HSEsol predicts that Au2 Cu1 Ge4 La2 Pt1 (No. 21) has a volume of 19.3 Å³ per atom.

DFT-LDA gives L12 TiIr3 (No. 221) (under an applied pressure of 20 GPa) a volume of 13.2 Å³ per atom. When TiIr3 (Pm-3m) at ambient pressure is measured, the volume is 14.21 Å³/atom (diffraction).

HSE06 hybrid DFT predicts that Cd1 Hg2 Te4 Zn1 (No. 25) has a volume of 33.6 Å³ per atom.

r2SCAN meta-GGA predicts that cubic Pb2ScNbO6 (Fm-3m) has a volume of 13.4 Å³ per atom.

optB88-vdW gives Bi1 P1 S1 (No. 1) (remark: doubtful: the cells may differ in a second way, such as a distortion that only some of them made, so their differences needn't come from the stated change) a volume of 27.0 Å³ per atom.

PET-OMat-S (machine-learned potential) gives Cd1 Cu2 S2 Si1 Te2 (No. 5) (-1% uniaxial strain parallel to [001]) a volume of 23.6 Å³ per atom.

DFT (PBEsol) gives Bi1 Co1 Zr1 (No. 216) a volume of 19.3 Å³ per atom.

PET-OMAD-S (machine-learned potential) gives Cd1 Hf1 O3 (No. 148) (biaxial ε∥ = +2.4%, (10-10) plane) a volume of 13.3 Å³ per atom.

r2SCAN meta-GGA predicts that N5 Ti4 (No. 87) has a volume of 10.2 Å³ per atom.

PET-OMat-S (machine-learned potential) gives Cd1 Hg3 S5 Zn1 (No. 160) a volume of 25.4 Å³ per atom.

SevenNet-0 (machine-learned potential) gives alpha-Ga2O3 (R-3c) a volume of 10.1 Å³ per atom. As measured, Ga2O3 (C2/m) has a volume of 10.44 Å³/atom (273 K, diffraction).

MACE-MPA-0 (machine-learned potential) predicts that Co1 Hf1 Ru1 Zn1 (No. 216) has a volume of 14.6 Å³ per atom.